Formula	Symmetry	Case	experiment	Functional	Computed bandgap [eV]
K4H2ClBr	P2/m	+3% equibiaxial strain in (001)	-	WC	3.42
WSSe	R3m	+1.5% biaxial strain in the (0001) plane	WSSe (R3m): optical gap 1.77 eV (film, 1 layer, 295 K, micro-photoluminescence peak)	B3LYP	1.69